Q: What does GW (G0W0 from PBE) give for Pb2ZrTiO6 (lead zirconate titanate 50/50) (#99) (-3% [110] uniaxial strain)?
A: The calculated band gap E_g is 3.04 eV.

Task: estimate the AM05 result for T2-V5B2Si.
Answer: density of states within about 0.4 eV of the Fermi energy 0.464 states/eV per atom

Q: What does DFT-PBEsol give for LiLa2TaO6 (P21/c)?
A: The E_f is -3.23 eV atom⁻¹.

Task: estimate the DFT-PBEsol result for Ge3Si3N8 (#174) (+1% [0001] uniaxial strain, lateral dimensions fixed).
Answer: static dielectric constant 9.2

Q: What does PBE+D3(BJ) give for MoReS2Se2 (#8)?
A: The lattice constant a is 12.50 angstrom, the lattice parameter b is 3.171 angstrom, the length of lattice vector c is 5.555 angstrom, the ρ_calc is 7.694 g/cm³, the average nearest-neighbor distance ⟨d_NN⟩ is 2.428 angstrom and the conventional-cell β is 98.69 deg.

Q: What does MACE-MPA-0 (machine-learned potential) give for BaZrO2Se (#123)?
A: The E_f is -2.56 eV atom⁻¹.

When TbAs (Fm-3m) is measured, the volume is 24.69 Å³/atom (diffraction).
Q: What does DFT-r2SCAN give for TbAs (terbium monoarsenide) (#225)?
A: The cell volume per atom is 25.0 A^3/atom.

Q: What does PBE+U give for a sheet of CrPS4?
A: The magnetic moment is 0.50 Bohr magnetons per atom.

Task: estimate the DFT-PBEsol result for CoTa2O6 (cobalt(II) tantalate) (#12) ((001) plane strained biaxially by -1.6%).
Answer: largest single-site spin moment (m_max) 2.593 Bohr magnetons, strain-induced change in total energy 5.179 meV atom⁻¹ and avg. in-plane stress (+ = tension) -4.022 GPa

Q: What does PET-OMat-S (machine-learned potential) give for LiNbO3-type magnesium metastannate (5 GPa)?
A: The cell volume per atom is 11.2 A^3/atom.

Task: estimate the DFT-PBEsol result for SiTa (I-4m2).
Answer: density of states within about 0.2 eV of the Fermi energy 0.504 states/eV per atom and average electron speed at the Fermi level 6.404 10⁵ m/s

Q: What does DFT (LDA) give for a nanosheet of Sc3SbSe6 (remark: doubtful)?
A: The VBM depth below vacuum is 6.30 eV.

Task: estimate the DFT-PBE result for Mg6ZnS7 (#166).
Answer: E_f -1.31 eV atom⁻¹

Task: estimate the PET-OMat-S (machine-learned potential) result for Al4SbAs3 (#156).
Answer: min. optical phonon freq. at Γ (imag. as negative) 46.14 cm⁻¹

Q: What does DFT-r2SCAN give for CaRuO3 (calcium ruthenium trioxide) (#140)?
A: The ρ_calc is 5.465 g/cm³, the average nearest-neighbor distance ⟨d_NN⟩ is 2.064 angstrom, the lattice constant a is 5.391 angstrom, the length of lattice vector c is 7.911 angstrom and the avg. NN distance at the Ca site (12 neighbors) is 2.747 angstrom.

Task: estimate the DFT-PBEsol result for Hg3Zn3STe5 (#156).
Answer: cell volume per atom 29.7 A^3/atom